InGa2AlO6 (space group Cm), +1.6% biaxial strain in the (001) plane / DFT-PBE / theoretical electronic band gap: 2.21 eV
tetragonal K2SnBr6 (space group P4/mnc), +1.2% biaxial strain in the (001) plane / DFT-PBE / theoretical electronic band gap: 1.54 eV
Tl₂InI₃ (thallium indium iodide) (space group Cmmm), pressure: 1.5 GPa / LAK / theoretical electronic band gap: 0.98 eV
Fe-Co compound FeCo₄ (space group I4/mmm), uniaxial strain ε = +2% along [100] / DFT (LDA) / theoretical electronic band gap: 0.00 eV
ordered Sc₀.₅In₀.₅N (space group P3m1), (0001) biaxial strain, ε = +1.2% / DFT-PBE / theoretical electronic band gap: 1.31 eV
CaMgAsI (space group Pmm2), (001) biaxial strain, ε = +1% / PBE+D3 / theoretical electronic band gap: 1.09 eV
Pb2SeS (space group P-4m2) / DFT (r2SCAN) / theoretical electronic band gap: 0.60 eV; vs measured: PbS0.5Se0.5 (alloy, Fm-3m): band gap 0.33 eV (300 K)
Ta₂O₅ (tantalum oxide) (space group Pmm2), (001) biaxial strain, ε = +2% / PBE0@PBE / theoretical electronic band gap: 4.32 eV; vs measured: unstrained Ta2O5 (phase not stated): band gap 4.2 eV (300 K)